First-principles data

When SeF₄ in P2₁2₁2₁ is calculated with HSE06+D3, the ω_max(Γ) in HSE06 without LO-TO splitting is 752 1/cm, the HSE06-calculated ratio of the strongest infrared line's strength to the summed strength of all lines is 23 %, the integrated molar absorption coefficient of the strongest IR line at the HSE06 level is 341 km/mol per formula unit, the volume-normalised total infrared band strength at the HSE06 level is 17.92 km/mol per Å³ and the frequency ω of the mode with the highest IR intensity at the HSE06 level is 485 1/cm.
When V3AsN in Cmcm is calculated with r2SCAN, with independent particles, the film k at 365 nm is 2.60 and the optical constant n of the film at a wavelength of 365 nm is 2.32.
When La5CoIn2 in Pbam is calculated with r2SCAN, the formation energy from the elements is -0.4 eV atom⁻¹.
We ran HSE06 on La₄O₄Se₃ in Amm2 and found that its calculated electronic band gap is 2.2 eV. Measurements on it find a band gap of 1.9 eV (powder, diffuse reflectance).
We ran HSE06 on RhAs₂ in P2₁/c and found that its calculated minimum direct band gap is 0.75 eV. Measurements on RhAs2 (P21/c) find an optical gap of 1.15 eV (powder, 298 K, diffuse reflectance).
We ran r2SCAN on the (101̄2) Ta₂Hf surface in P6₃/mmc and found that its specific surface energy is 2.3 J m-2.
When Zn₂Ag₄Zr₃ in I4/mmm is calculated with Meep, on r2SCAN, the 365 nm extinction ratio as a wire-grid polarizer is 24.2 dB and the optical transmission through the wire-grid polarizer (WGP) at 365 nm is 65 %.
When Pt₂RbTe₃ in R3̄m is calculated with r2SCAN+rVV10, the magnetic moment is 0.0 μB/atom.
We ran r2SCAN on Heusler GaCu₂Sc in Fm3̄m and found that its formation energy from the elements is -0.4 eV atom⁻¹.
We ran AMSET, without screening, in r2SCAN with spin-orbit coupling on LaRhSe3 in Pnma (temperature: 600, carriers: electrons, doping: 19) and found that its electron mobility at 600 K (AMSET) is 15 cm² V⁻¹ s⁻¹, its S (AMSET, ne = 10¹⁹ cm⁻³, T = 600 K) is -339 μV/K and its AMSET-calculated power factor (PF) at 600 K, maximised over electron concentration is 24.5 μW/(cm K²).
We ran r2SCAN on Ga₇Au₄Y₃ in C2/m and found that its calculated electronic band gap is 0.0 eV.
We ran r2SCAN on the (101̄4) Ga₂Co₃Ti surface in P3̄m1 and found that its specific surface energy is 2.0 J m-2.
We ran r2SCAN+U on MnGeO₄ in I4₁md and found that its density ρ is 5.70 g/cm3 and its energy relative to competing phases is 1 meV per atom.
When ZnCu₂SiTe₃S in P1 is calculated with r2SCAN, the incompressibility is 62 GPa.
We ran anisotropic Eliashberg theory in r2SCAN on IrNiSi in F4̄3m and found that its anisotropic Eliashberg Tc (r2SCAN) is 0.0 K.
When BiSc₂P in R3̄m is calculated with r2SCAN, the formation energy from the elements is -1.2 eV atom⁻¹.
When Y₆P₅ in C2/m is calculated with r2SCAN, the magnetic moment is 0.0 μB/atom.
We ran r2SCAN on the (061) Mg₄BaSi₂ surface in Cmmm and found that its WF is 3.0 eV.
When the (116) GaIn₂P₃ surface in I4̄m2 is calculated with r2SCAN, the specific surface energy is 0.7 J m-2.
When FeBi₂O₆ in P2₁/m is calculated with r2SCAN, the volume is 14 Å^3/atom.
We ran r2SCAN+rVV10 on SiTeS in P1̄ (temperature: 300) and found that its lattice thermal conductivity κL in the c direction at 300 K from the phonon BTE with the r2SCAN functional is 1.06 W/m·K.
When Cs3Au3As2 in R-3m is calculated with a thermal average over PBEsol's bands (fitted to HSE06's, with spin-orbit coupling), the hole transport effective mass m*σ from HSE06 bands is 0.939 mₑ.
When the (301) Fe₈Si surface in I4/mmm is calculated with r2SCAN, the specific surface energy is 2.3 J m-2.
We ran Boltzmann equation in r2SCAN on HgCu₂SiSeS₃ in Cm and found that its fraction of the phonon thermal conductivity carried by interband tunneling at 300 K (r2SCAN BTE) is 8.70 %, its ratio of κL in the most conductive direction to that in the least conductive at 300 K (Boltzmann transport, r²SCAN) is 1.84, its worst-direction phonon thermal conductivity kph at 300 K (Boltzmann transport, r2SCAN) is 0.85 W/m·K, its average phonon linewidth-to-frequency ratio at 300 K from the Boltzmann transport equation with r2SCAN is 4.21 % and its r2SCAN direction-averaged lattice thermal conductivity κL at 300 K is 1.29 W/m·K.